DFT results

ordered In₀.₈Ga₀.₂N (space group I4̄)
functional: PBEsol
volume per atom: 14.6 Å3/atom

HgGeBi2 (space group I-42d), +1.6% uniaxial strain along [110]
functional: PBEsol
volume per atom: 34.6 Å3/atom

TaV2MoO6 (space group R3), -0.8% biaxial strain in the (0001) plane
functional: r2SCAN
remark: doubtful
volume per atom: 10.6 Å3/atom

Pt₃In₂ (space group P6₃/mmc)
functional: SevenNet-l3i5 (machine-learned potential)
volume per atom: 19.4 Å3/atom

Co3IrNi2 (space group P2/m)
functional: PBEsol
volume per atom: 11.2 Å3/atom

Nb₂RuCo₃ (space group R3̄m)
functional: PET-OMat-S (machine-learned potential)
volume per atom: 13.4 Å3/atom

SrGeCl6 (space group Fm-3m)
functional: PBEsol+D3(BJ)-ATM
volume per atom: 33.1 Å3/atom

lanthanum(III) oxide (La₂O₃) (space group Pnma), +1% equibiaxial strain in (100)
functional: PET-OMat-S+D3(BJ) (machine-learned potential)
volume per atom: 15.8 Å3/atom
experimental value: unstrained La2O3 (Ia-3): volume 18.62 Å³/atom (diffraction)

Y₃Cu₃SeS₅ (space group P31m)
functional: HSE06
volume per atom: 21.1 Å3/atom

MnFe₂Pt₂Ni₅ (space group P4mm)
functional: PET-OMat-S (machine-learned potential)
volume per atom: 12.3 Å3/atom

C₂HCl₅ (space group Pnma)
functional: r²SCAN+D4
volume per atom: 21.4 Å3/atom

ordered Hf₀.₂Zr₀.₈N (space group I4/mmm), +2.4% equibiaxial strain in (001)
functional: PET-MAD-S 1.6 (machine-learned potential)
volume per atom: 12.5 Å3/atom